Computed values

orthorhombic ZrTiSi4 (zirconium titanium silicide) [F222], +0.8% biaxial strain in the (001) plane | DFT-PBE | distance from silicon to the furthest atom in its first coordination sphere 3.334 Å | relative change in the (001) interplanar spacing -0.271 %
hexagonal aluminum diboride (AlB2) [P6/mmm] | AM05 | electronic density of states near the Fermi level (within about 0.2 eV) 0.125 states/eV per atom
tetragonal PbTiO3 [P4mm] | DFT-PBEsol (remark: without LO-TO splitting) | highest phonon wavenumber at q = 0 (without LO–TO splitting) 653 cm^-1 [measured: highest zone-centre phonon 626.8 cm⁻¹ (tetragonal perovskite, ceramic, 300 K, unpolarised Raman)]
monoclinic Cd1 O6 Si2 Zn1 [C2/c] | DFT-PBE | m_e* 0.39 m_0
tetragonal Zr2Ga3Al3 intermetallic [I-4m2], +0.8% biaxial strain in the (001) plane | DFT-PBEsol | volume 17.0 A^3/atom
rhombohedral ScInN2 (scandium indium nitride) [R-3m] | revPBE | E_form -0.82 eV atom⁻¹
tetragonal K2SnBr6 [P4/mnc], +2% uniaxial strain along [100] | DFT-PBE | volume 35.8 A^3/atom
monoclinic Al2 As3 In2 Sb1 [Pm] | optB88-vdW | m_e* 0.05 m_0
tin selenide (SnSe), freestanding sheet, +1.2% biaxial strain in its plane | DFT-PBE (remark: without LO-TO splitting) | highest phonon wavenumber at q = 0 (without LO–TO splitting) 196 cm^-1
Hg2SSe [P3m1], +1% biaxial strain in the (0001) plane | DFT-PBE | strain energy per atom 1.583 meV per atom | half-trace of the in-plane stress tensor (compression negative) 0.734 GPa
cubic Pt3Ag intermetallic [Pm-3m] | RPBE (remark: doubtful) | electronic density of states near the Fermi level (within about 0.2 eV) 0.882 states/eV per atom
WS2, sheet | DFT-PBEsol | IP 5.62 eV
orthorhombic Ba3Ti2SnO9 (barium titanium tin oxide) [Cmmm] | DFT-r2SCAN | m_e* 2.18 m_0
tetragonal B1 In1 N2 [P-4m2], +1.5% uniaxial strain along [110] | revTPSS | min. optical phonon freq. at Γ (imag. as negative) 229.9 cm^-1
Hf4Se3S3Te2, sheet | HSEsol (remark: doubtful) | E_vac − E_F 5.23 eV
orthorhombic Au2 Cl3 P3 Ta2 [Amm2] | SCAN | computed VBM–CBM gap 0.00 eV